Computed values

DFT (PBE) gives AuScGa₂ (Fm3̄m, cubic) a calculated bandgap of 0.00 eV.

PBE+D3 predicts that Sb₃Se₂S (P3̄m1, trigonal) has a calculated bandgap of 0.00 eV.

DFT (PBE) predicts that SbAuNiSn (P3m1, trigonal) has a calculated bandgap of 0.00 eV.

GW (G0W0 from PBE) predicts that 3C-SiC (F-43m) has a calculated bandgap of 2.23 eV. When it is measured, the band gap is 2.3 eV.